Calculated properties

We ran DFT (r2SCAN) on NaAl(CO3)2 in R-3 and found that its bulk modulus is 81 GPa.
We ran r2SCAN+rVV10 on In2ClF in P2_1/m and found that its net moment is 0.00 μB/atom.
When scandium aluminum carbide (ScAl3C3) in P6_3/mmc is calculated with DFT (r2SCAN), the energy of formation is -0.49 eV/atom.
We ran r2SCAN+rVV10 on TlAlAs2O6 in P21 and found that its energy of formation is -1.73 eV/atom.
When BaMgSiO4 in P6_3 is calculated with DD-r2SCANH with spin-orbit coupling, the excess of the least direct gap over the band gap by DD-r2SCANH is 0.00 eV.
We ran hybrid DFT (HSE06) on Nb4Te4I3Cl9 in P1 and found that its calculated least direct gap is 1.75 eV.
When radium cobalt oxide (Ra3CoO5) in P6_3mc is calculated with r2SCAN+U, the energy of formation is -2.18 eV/atom.
When the Sc-Ti-Mn-Fe compound ScTi3Mn2Fe6 in P3m1 is calculated with DFT (r2SCAN), the density is 6.34 g/cm³, the energy above competing phases is 38 meV/atom, the cohesive energy is 4.54 eV/atom and the states at Fermi level is 0.36 per eV per atom.
Measurements on NiWO4 (P2/c) find an ordered moment of 2.25 μB (single crystal, for Ni, single-crystal neutron diffraction). We ran r2SCAN+rVV10 on nickel tungsten oxide (NiWO4) in P2/c and found that its largest atomic moment is 1.63 μB.
We ran DFT (r2SCAN) on lithium manganese nitride (Li3Mn5N4) in Cm and found that its largest atomic moment is 3.21 μB, its magnetisation is 0.00 T and its size of the spin polarisation at Fermi level is 0.0 %.
When potassium magnesium tin sulfide (K2MgSnS4) in I-4 is calculated with DFT (r2SCAN), the volume is 28.1 Å³/atom.
Experimentally, InSe (ε and β) has a band gap of 1.25 eV (298 K, direct, approximate). We ran hybrid DFT (HSE06) on indium selenide (InSe) in C2/m and found that its calculated band gap is 1.63 eV.
We ran DFT (r2SCAN) on potassium praseodymium telluride (KPrTe2) in R-3m (remark: 4f moments left out) and found that its net moment is 0.00 μB/atom.
When Rb2CuBr2Cl2 in Cmce is calculated with r2SCAN+rVV10, the energy of formation is -1.53 eV/atom.
When potassium nickel bromide (KNiBr3) in I4/mcm is calculated with r2SCAN+rVV10, the volume is 25.6 Å³/atom.
We ran DFT (r2SCAN) on the V-Be compound V3Be in Pm-3n and found that its shear modulus is 74 GPa and its Young's modulus is 193 GPa.
We ran DFT (r2SCAN) on Th2Mn2Ge2C in P4_2/nmc and found that its energy of formation is -0.40 eV/atom.
We ran DFT (r2SCAN) on Fe5Sb4 in P63/mmc and found that its net moment is 1.42 μB/atom.
When RaRuPdSb2 in P4/nmm is calculated with DFT (r2SCAN), the states at Fermi level is 0.60 per eV per atom.
When the Sr-Ag compound SrAg5 in P6/mmm is calculated with DFT (r2SCAN), the energy of formation is -0.18 eV/atom.
When SrHI in P4/nmm is calculated with HSEsol, the net moment is 0.00 μB/atom.
We ran DFT-PBE on Sc2HfCo in Cmcm and found that its energy of formation is -0.20 eV/atom.
When the Hf-Co-Cu-Sn compound Hf3Co2CuSn3 in P3m1 is calculated with DFT (r2SCAN), the largest atomic moment is 0.72 μB, the magnetisation is 0.05 T, the size of the spin polarisation at Fermi level is 62 % and the lead of parallel spins over the best other order is 10.3 meV per magnetic atom.
We ran r2SCAN+rVV10 on Rb4CrAsP2 in I4/m and found that its energy of formation is -0.44 eV/atom.
We ran r2SCAN+rVV10 on cesium copper oxide (Cs2CuO2) in Immm and found that its density is 6.22 g/cm³ and its cohesive energy is 3.31 eV/atom.
We ran DFT (r2SCAN) on Ra9Pr4W11O48 in P1 and found that its bulk modulus is 67 GPa.
When K2Cr4O13 (Pc) is measured, the volume is 16.19 Å³/atom (diffraction). We ran DFT (r2SCAN) on potassium chromium oxide (K2Cr4O13) in C2 and found that its volume is 17.6 Å³/atom.
We ran DFT-PBE on manganese iron silicide (Mn3Fe3Si2) in Im-3m and found that its volume is 11.5 Å³/atom.
We ran DFT (r2SCAN) on ScTiBe4 in P-3m1 and found that its bulk modulus is 105 GPa.
When lutetium mercury telluride (Lu2HgTe4) in P2/m is calculated with r2SCAN+rVV10, the energy of formation is -1.05 eV/atom.
When actinium manganese silicide (AcMnSi) in P4/nmm is calculated with DFT (r2SCAN), the magnetisation μ0M in r2SCAN is 0.00 T.
When Rb2AuRhCl6 in Fm-3m is calculated with HSEsol, the calculated least direct gap is 1.59 eV, the calculated band gap with spin-orbit coupling is 0.96 eV, the density is 4.65 g/cm³ and the energy above competing phases is 97 meV/atom.